Simulation summary

According to HSE06+D3, C4H5N3Se (P-1) (at 4.5 GPa) has a volume per atom of 9.1 Å³/atom.
According to PET-OMat-S (machine-learned potential), orthorhombic InGa3P2Sb2 (Cmm2) (under uniaxial strain of +1.5% in the [100] direction) has a volume per atom of 26.9 Å³/atom.
According to PBEsol, tetragonal Zr2CoPtCu2Al2 (P-4m2) has a volume per atom of 14.9 Å³/atom.
At the r2SCAN level, cubic Lu4NO3 (Pm-3m) shows a volume per atom of 12.8 Å³/atom.
According to PBEsol, Ca3Y (Cmmm) (at 2 GPa) has a volume per atom of 34.3 Å³/atom.
According to PET-OMat-S (machine-learned potential), tetragonal Fe3Co4Si (I4/mmm) has a volume per atom of 11.3 Å³/atom.
According to PBEsol, monoclinic Ag4Cd2SiGeS8 (Pm) ((001) biaxial strain, ε = +1%) has a volume per atom of 22.1 Å³/atom.
At the PET-MAD-S 1.6 (machine-learned potential) level, Cd4Pb3S6Se (R3m) shows a volume per atom of 29.5 Å³/atom.
According to AM05, monoclinic La2SSe2 (C2/m) has a volume per atom of 33.2 Å³/atom.
At the PBEsol level, Y3Ni2Au3 (P-62m) shows a volume per atom of 19.3 Å³/atom.
According to LDA, P (R-3m) (+2.4% uniaxial strain along [0001]) has a volume per atom of 22.2 Å³/atom. Measurements on unstrained P (Cmce) find a volume of 19.03 Å³/atom (293 K, diffraction).
According to optB86b-vdW, LiLuPdGe (F-43m) has a volume per atom of 16.5 Å³/atom.
At the SevenNet-0 (machine-learned potential) level, orthorhombic TaV3Ir2Co4 (Pmc2_1) shows a volume per atom of 13.1 Å³/atom.
At the MACE-MPA-0 (machine-learned potential) level, cubic Pt7Ni (Fm-3m) (under uniaxial strain of -1% in the [111] direction) shows a volume per atom of 15.2 Å³/atom.
According to PBEsol, tetragonal Cr2Cu5Ni (I4/mmm) has a volume per atom of 11.9 Å³/atom.
According to HSE06, cubic RbKZnSe (F-43m) has a volume per atom of 33.6 Å³/atom.
According to MACE-MPA-0 (machine-learned potential), monoclinic SnGe5Se5Te (P2/m) has a volume per atom of 24.2 Å³/atom.
According to PBEsol, rhombohedral RuCo2Ni2Si10 (R3m) (at p = 3 GPa) has a volume per atom of 12.9 Å³/atom.
At the r2SCAN level, tetragonal LaAgSbF (P4/nmm) (under uniaxial strain of -3% in the [001] direction) shows a volume per atom of 21.2 Å³/atom.
According to rev-vdW-DF2, monoclinic CdN3 (P2_1/c) (at p = 4 GPa) has a volume per atom of 13.7 Å³/atom.
At the PBEsol level, TlSe-type InGaTe2 shows a volume per atom of 28.3 Å³/atom.
At the r2SCAN level, cubic CsNa2As (Fm-3m) shows a volume per atom of 28.7 Å³/atom.
According to r2SCAN, MgSnF6 (Fm-3m) has a volume per atom of 15.2 Å³/atom.
At the SevenNet-l3i5 (machine-learned potential) level, rhombohedral LiRuO3 (R-3) shows a volume per atom of 10.9 Å³/atom.